DFT results

formula	symmetry	case	theory	remark	cell volume per atom [A^3/atom]	expt.
In3AlBi4	R3m	-	DFT (PBEsol)	-	36.4	-
rhombohedral KHBr2	No. 166	-	WC	-	36.4	-
cubic In4Pt4Cd3Mg	No. 215	-	HISS	-	21.5	-
cubic GaMo6Si	No. 200	-	r2SCAN meta-GGA	-	14.8	-
tetragonal PbCdAg2Te4	No. 121	-	SevenNet-l3i5 (machine-learned potential)	-	36.4	-
Li3VO4	I-42m	-	GAM	-	11.1	Li3VO4 (Pmn21): volume 10.65 Å³/atom (diffraction)
orthorhombic CaCs2S2	No. 72	-	DFT (PBEsol)	-	36.5	-
K2MgGeO4	I-4	-	vdW-DF-C09	-	15.3	-
orthorhombic Ta2O5	No. 65	external pressure of 3 GPa	r2SCAN meta-GGA	-	13.6	Ta2O5 (Pmmm) at ambient pressure: volume 12.73 Å³/atom (diffraction)
Ga5P4Sb	R3m	at 1.5 GPa	DFT (PBEsol)	-	21.3	-
InGa2B2As5	R3m	-	r2SCAN meta-GGA	-	20.1	-
monoclinic AuAg2K3F6	No. 12	-	HISS+SOC	-	22.4	-
hexagonal GaPdBa	No. 187	-	r2SCAN meta-GGA	-	27.3	-
cubic ZrMnF6	-	(001) plane strained biaxially by -0.5%	r2SCAN meta-GGA	-	17.3	-
Bi2Sb2S3Te3	R-3m	-	r²SCAN+D3(BJ)	-	29.2	-
orthorhombic VInO4	-	-	r2SCAN meta-GGA	-	13.6	volume 13.53 Å³/atom (diffraction)
orthorhombic TiCaO3	No. 74	-	DFT-LDA	-	10.8	TiCaO3 (Pnma): volume 11.18 Å³/atom (diffraction)
tetragonal InNaTe2	No. 115	-	HSE06 hybrid DFT	-	38.3	InNaTe2 (I4/mcm): volume 31.53 Å³/atom (diffraction)
tetragonal Ga2AlCo2Ir	No. 107	-	HSE03	doubtful	12.7	-
tetragonal Pt8Ta	No. 139	uniaxial strain ∥ [100]: -1.6%	DFT (PBEsol)	-	15.1	-
rhombohedral Ge3C	No. 160	uniaxial strain ∥ [11-20]: -2.25%	r2SCAN meta-GGA	-	17.0	-
orthorhombic B5P4Sb	No. 44	-	GFN1-xTB (tight binding)	-	12.7	-
tetragonal Bi4Zr4Cd3Zn	No. 107	-	HSE06 hybrid DFT	-	24.5	-
hexagonal GaIn2AlO6	No. 187	-	DFT (PBEsol)	-	11.2	-
Y2CoNiSe6	R-3	-	TM	-	19.3	-
trigonal Sn2SiS2Se4	No. 156	-	optB88-vdW	-	24.1	-
monoclinic TlNaSe2S	No. 8	-	DFT (PBEsol)	-	26.4	-
monoclinic ThCdK2Te4	No. 10	-	r2SCAN meta-GGA	-	36.6	-
rhombohedral AlGaIn3N5	No. 160	-	GFN1-xTB (tight binding)	-	15.3	-
rhombohedral PdBa2Ge	No. 160	-	PET-OMat-S (machine-learned potential)	-	40.7	-
B20 MnGe	-	external pressure of 10 GPa	DFT (PBEsol)	-	11.9	-
orthorhombic CuAgSrSi2	No. 22	-	HSE12s	-	19.1	-